DFT results

| Formula | Space group | System | Method | Shear modulus [GPa] | Young's modulus [GPa] | measured |
|---|---|---|---|---|---|---|
| Pd2InBi | P4/mmm | - | r²SCAN | 24 | 68 | - |
| Eu2PBr | R-3m | - | r²SCAN | 24.9 | 60 | - |
| NaTaN2 | R-3m | - | r²SCAN | 107 | 258 | - |
| MgPd | P4/mmm | no spin | r²SCAN | 38 | 102 | - |
| NaYS2 | R-3m | - | GGA-PBE | 29.6 | 73 | - |
| NaRuSb | P4/nmm | - | r²SCAN | 27 | 68 | - |
| LaRuGe | P4/nmm | - | r²SCAN | 37 | 94 | - |
| ThIr2Ge2 | I4/mmm | - | r²SCAN | 97 | 247 | - |
| Ni4GaGe | Pmn2_1 | - | r²SCAN | 69 | 186 | - |
| NaReGe4 | I4/mcm | - | r²SCAN | 35 | 88 | - |
| TlTaS3 | Pnma | - | r2SCAN+rVV10 | 9 | 23 | - |
| antifluorite Li2Se | Fm-3m | - | r²SCAN | 28 | 67 | - |
| NaGaB2O5 | Cc | - | r²SCAN | 12 | 32 | - |
| YMgPd2 | Fm-3m | - | r²SCAN | 25 | 68 | - |
| Ti3Te | I-4 | - | r²SCAN | 42 | 112 | - |
| YPdC2 | Amm2 | nonmagnetic calculation | r²SCAN | 68 | 176 | - |
| Ta4Fe5Si3 | Amm2 | nonmagnetic calculation | GGA-PBE | 110 | 287 | - |
| Na2SiO3 | C2/m | - | r²SCAN | 94 | 230 | - |
| cryolite (Na3AlF6) | - | - | r²SCAN | 32.2 | 82 | shear modulus 27 GPa (polycrystal, 99.5% dense, resonance frequency and static compression), Young's modulus 68 GPa (polycrystal, 99.5% dense, resonance frequency and static compression) |
| CaMn3V4O12 | C2/m | - | r2SCAN+U | 103 | 265 | - |
| CdTi(BO3)2 | R-3c | - | r²SCAN | 55 | 147 | - |
| KRh2P2 | I4/mmm | - | r²SCAN | 37 | 92 | - |
| Y2Cu2O5 | Pna2_1 | - | r²SCAN | 53 | 140 | - |
| MgTeO3 | P6322 | - | r2SCAN+rVV10 | 28 | 67 | - |
| Mo2B4C | P63/mmc | - | r²SCAN | 228 | 551 | - |
| uraninite (UO2) | - | - | r2SCAN+U | 86.7 | 228 | shear modulus 83.41 GPa (fluorite, 296 K, Hill average of measured single-crystal constants, ultrasonic pulse), Young's modulus 226 GPa (CaF2 type, ceramic) |
| Li3YP2 | P-3m1 | - | r²SCAN | 56.2 | 131 | - |
| LiTl2ScCl6 | Fm-3m | - | r2SCAN+rVV10 | 17.1 | 44 | - |
| BaAg2Te2 | Pnma | - | r2SCAN+rVV10 | 13 | 35 | - |
| HfFeCo | Imma | - | r²SCAN | 79 | 204 | - |
| SC16 CuCl | - | - | r2SCAN+rVV10 | 20 | 56 | CuCl (F-43m): Young's modulus 24.8 GPa; CuCl (zincblende, F-43m): shear modulus 8.78 GPa (Hill average from single-crystal stiffnesses, ultrasonic pulse) |
| Cu2CoSnSe4 | I-42m | - | r²SCAN | 27 | 71 | Young's modulus 60.2 GPa (polycrystal, 97% dense, from ultrasonic speeds of sound) |